[HSE06] ordered Mg₀.₂₅Zn₀.₇₅O (space group P-43m), -4.5% uniaxial strain parallel to [001]: calculated lowest direct bandgap = 2.966 eV; vs experiment: Mg0.25Zn0.75O (alloy, wurtzite, P63mc): band gap 3.8 eV (film, 300 K, optical absorption)
[r²SCANh] CdBeSe2 (space group I-42d), on the lattice of MgBeSe2: calculated lowest direct bandgap = 3.075 eV
[HSE06] KGaSnS₄ (space group I-4), (001) in-plane biaxial strain of +1.5%: calculated lowest direct bandgap = 3.434 eV; vs experiment: unstrained KGaSnS4 (cubic, Pa-3): band gap 2.1 eV
[HSE06] IrSbP (space group P2₁/c), (001) in-plane biaxial strain of +1.5%: calculated lowest direct bandgap = 1.401 eV
[WC] Al₃BP₃As (space group Pmm2), (001) in-plane biaxial strain of +0.5%: calculated lowest direct bandgap = 0.686 eV
[DSH] ScGaAl₂N₄ (space group Pm): calculated lowest direct bandgap = 4.806 eV
[r²SCAN+rVV10] Cu3N (space group Pm-3m), +3% uniaxial strain along [111], other dimensions held: calculated lowest direct bandgap = 0.703 eV; vs experiment: Cu3N (Pm-3m): smallest direct gap 2.22 eV (film, deposited at N2 flow ratio 0.7, 5.0 Pa, Tauc plot)
[HSE06] In₃Al₂P₄Sb (space group R3m): calculated lowest direct bandgap = 0.287 eV